Computed values

## RuNi8 (space group I4/mmm)
PBEsol results
heat of formation: 0.05 eV/atom

## WCr₂PtC (space group P4/mmm, tetragonal)
r²SCAN results
heat of formation: -0.06 eV/atom

## RaCaScPO₆ (space group F-43m, cubic)
LAK results
heat of formation: -2.91 eV/atom

## TaSi₅CGe₅ (space group P3m1, trigonal)
r²SCAN results
heat of formation: 0.40 eV/atom

## Hg₂Zn₂S₃Te (space group Cm, monoclinic)
r²SCAN results
heat of formation: -0.49 eV/atom

## Ta₃Nb₄Fe (space group P4/mmm, tetragonal), FM
mBEEF results
remark: doubtful: it includes the strain energy of another functional's geometry
heat of formation: -0.01 eV/atom

## ScPd₂Sb (space group Immm, orthorhombic)
PBEsol results
heat of formation: -0.86 eV/atom

## MgTaRu₂ (space group P4/mmm, tetragonal)
PBEsol results
heat of formation: -0.30 eV/atom

## β-lead(IV) oxide (space group P4₂/mnm, tetragonal)
MS1 results
heat of formation: -0.83 eV/atom
measured: formation enthalpy = -274 kJ/mol (298 K, Kubaschewski thermochemical tables)

## KLiAuAs (space group R3m, rhombohedral)
MACE-MPA-0 (machine-learned potential) results
heat of formation: -0.50 eV/atom

## NpSb2 (space group P4/nmm)
r²SCAN results
remark: not the ground state
heat of formation: -0.62 eV/atom

## TiPtSe₄ (space group P-3m1, trigonal)
optB88-vdW results
remark: doubtful: it includes the strain energy of another functional's geometry
heat of formation: -0.77 eV/atom

## SrCaIr₃Rh (space group R-3m, rhombohedral), R-3m site ordering, fraction of unlike pairs = 25%
mBEEF results
remark: doubtful: it includes the strain energy of another functional's geometry
heat of formation: -0.32 eV/atom

## PdNi₂AuIn₂ (space group Cmmm, orthorhombic)
WC results
remark: doubtful: it includes the strain energy of another functional's geometry
heat of formation: -0.11 eV/atom

## NiCu₂ (space group Cmcm, orthorhombic)
r2SCAN-L results
heat of formation: 0.03 eV/atom

## Pd₃Zn₂In (space group P4/mmm, tetragonal)
PBEsol results
heat of formation: -0.53 eV/atom

## FeCu₇ (space group Fm-3m, cubic)
r²SCAN results
heat of formation: 0.12 eV/atom

## Cr8Al (space group C2/m)
SevenNet-0 (machine-learned potential) results
heat of formation: -0.06 eV/atom

## Cu₂CdTiTe₄ (space group I-42m, tetragonal)
AM05 results
heat of formation: -0.15 eV/atom

## HgGeSe (space group P3m1)
LDA results
heat of formation: -0.10 eV/atom

## Co₅Ga₃ (space group Cmmm, orthorhombic)
r²SCAN results
remark: doubtful: it includes the strain energy of another functional's geometry
heat of formation: -0.15 eV/atom

## SrPtSi₃ (space group I4mm, tetragonal)
PBEsol results
heat of formation: -0.73 eV/atom

## Ga₂SSe₂ (space group P-3m1, trigonal)
rev-vdW-DF2 results
heat of formation: -0.48 eV/atom

## Ti₂Ni₃Si₄ (space group P-3m1, trigonal)
LDA results
remark: doubtful: it includes the strain energy of another functional's geometry
heat of formation: -0.46 eV/atom